## hydrophilite (CaCl2)
PBEsol results
remark: without LO-TO splitting
maximum zone-center phonon frequency (no LO-TO splitting): 246 cm-1

## CsCl-type AlRh
rSCAN results
electronic density of states near the Fermi level (within about 0.2 eV): 0.258 states/eV per atom
⟨v_F⟩: 5.986 10⁵ m/s

## brucite-type H2CdO2, uniaxial strain ε = -1% along [0001]
HSE06@PBE results
computed direct gap E_g,dir: 3.659 eV

## monoclinic Sn3MgO4 [#8], uniaxial strain ε = -1.2% along [001]
PBE0@PBE results
computed direct gap E_g,dir: 2.629 eV

## HfGe2NbO8 [C222]
MACE-MPA-0 (machine-learned potential) results
wavenumber of the lowest-lying optical phonon at the Brillouin zone centre (negative if imaginary): 66.76 cm-1

## orthorhombic Cr2PI [#31], uniaxial strain ε = +1% along [001]
LDA results
computed bandgap: 0.0 eV

## hexagonal ordered PtSb0.5As0.5 [#187], +2% biaxial strain parallel to (0001)
PBEsol results
ε_zz (z normal to the (0001) plane): -1.361 %

## MgNi2O4 [Fd-3m], spins ferromagnetic
PBEsol results
cell volume per atom: 10 Å³ per atom

## rhombohedral MgB2ZrO6 [#148], fixed MgB2TiO6 cell
PBEsol results
ε(0): 14

## YPb3 [Pm-3m]
r2SCAN results
polycrystalline Poisson's ratio ν (Hill average): 0.414

## orthorhombic PbCl2, +1.2% biaxial strain parallel to (010)
PBE results
cell volume per atom: 28 Å³ per atom
experiment: unstrained PbCl2 (Pnma): volume 25.91 Å³/atom (diffraction)

## Si2CGe [P-4m2], -2% biaxial strain in the (001) plane
PBE+D3(BJ) results
electronic density of states near the Fermi level (within about 0.2 eV): 0.232 states/eV per atom
E_strain: 7.497 meV per atom
average in-plane normal stress (+ tensile, − compressive): -3.512 GPa

## SnSi3O8 [Fmm2]
HSE06@PBE results
computed bandgap: 5.5 eV

## tetragonal SiS2, +0.8% biaxial strain parallel to (001)
PBE results
remark: without LO-TO splitting
maximum zone-center phonon frequency (no LO-TO splitting): 525 cm-1
experiment: unstrained SiS2 (bulk chain structure of edge-sharing tetrahedra, Ibam): highest zone-centre phonon 630 cm⁻¹ (Raman)

## beta-tridymite SiO2
PBE results
remark: doubtful
harmonic mean of the directional hole effective masses: 1.502 m_0

## cubic AlRuNbTi [#216], at 5 GPa
revTPSS results
electronic density of states near the Fermi level (within about 0.2 eV): 1.226 states/eV per atom
⟨v_F⟩: 2.582 10⁵ m/s

## rhombohedral Al10Cu4Ru [#166], +2.4% biaxial strain parallel to (0001)
PBEsol results
cell volume per atom: 16 Å³ per atom

## tetragonal ordered Mg0.6Zn0.4S [#139]
PBEsol results
cell volume per atom: 17 Å³ per atom

## GaI3O9 [P63], +3.6% biaxial strain in the (0001) plane, other dimensions held
CHGNet 0.3.0 (machine-learned potential) results
E_strain: 4.453 meV per atom
average in-plane normal stress (+ tensile, − compressive): 1.345 GPa

## trigonal ordered Al0.5Ga0.5P [#156]
PBEsol results
G_H: 47.68 GPa
E_VRH: 120.7 GPa
C11: 155.9 GPa
C12: 57.29 GPa
C13: 41.41 GPa

## hexagonal AlW2N3 [#187]
r2SCAN results
electronic density of states near the Fermi level (within about 0.2 eV): 0.269 states/eV per atom

## orthorhombic GeSi5 [#44], [100]–[001] shear strain: +2.4%
GFN1-xTB (tight binding) results
computed direct gap E_g,dir: 0.782 eV

## BiMnSbTe4, two-dimensional crystal, +1.2% in-plane biaxial strain
r2SCAN+rVV10 results
electron affinity: 4.2 eV

## InAlSb2 [Pmc21]
PET-OMAD-S+D3(BJ) (machine-learned potential) results
cell volume per atom: 31 Å³ per atom

## trigonal ordered AlTe0.5Se0.25S0.25 [#156], at 2 GPa
GW (G0W0 from PBEsol) results
computed direct gap E_g,dir: 2.023 eV

## InSc3O6 [Pm]
r2SCAN results
theoretical density: 4.548 g/cm3
average nearest-neighbor distance: 2.063 Å
lattice parameter a: 5.967 Å
length of lattice vector b: 3.448 Å
c: 6.451 Å
lattice angle β of the conventional cell: 108.0 °

## tetragonal Al2CuCo [#123]
PBEsol results
lattice parameter a: 2.841 Å
c: 5.975 Å
theoretical density: 6.076 g/cm3
average nearest-neighbor distance: 2.477 Å
d_min(Al–first shell): 2.450 Å
distance from aluminum to the furthest atom in its first coordination sphere: 2.841 Å

## rock-salt ScN [#225]
r2SCAN results
cell volume per atom: 11 Å³ per atom
experiment: volume 10.94 Å³/atom (diffraction)

## rhombohedral MoSTe [#160], at 2 GPa
PBE+D3(BJ) results
cell volume per atom: 19 Å³ per atom

## rhombohedral ordered Ge0.4Si0.6 [#166], +1.5% biaxial strain parallel to (11-20)
GFN1-xTB (tight binding) results
cell volume per atom: 23 Å³ per atom

## monoclinic ordered In0.375Ga0.625N [#6]
GFN1-xTB (tight binding) results
remark: without LO-TO splitting
maximum zone-center phonon frequency (no LO-TO splitting): 471 cm-1

## tetragonal ordered HgS0.8Se0.2 [#119]
LAK results
computed bandgap: 0.0 eV